PBEsol run on Mg2PbSe3 (P21/m) finished: cell volume per atom = 23 Å^3/atom
r2SCAN-L run on GeTe2 (P41212) finished: cell volume per atom = 35 Å^3/atom
PET-OMAD-S (machine-learned potential) run on Sc5GaP6 (P4/mmm) finished: cell volume per atom = 18 Å^3/atom
r2SCAN+D4 run on C2H6Zn (P21/c), at 8 GPa finished: cell volume per atom = 7 Å^3/atom
r²SCAN run on monoclinic gallium(III) selenide finished: cell volume per atom = 25 Å^3/atom [experiment: volume 24.56 Å³/atom (diffraction)]
Tersoff (force field) run on GeSi (P-6m2), +0.75% biaxial strain in the (10-10) plane finished: cell volume per atom = 22 Å^3/atom
PET-OMat-S (machine-learned potential) run on CsEuTe2 (P63/mmc) finished: cell volume per atom = 43 Å^3/atom
PBEsol run on BeAg2SnTe4 (Fmm2) finished: cell volume per atom = 29 Å^3/atom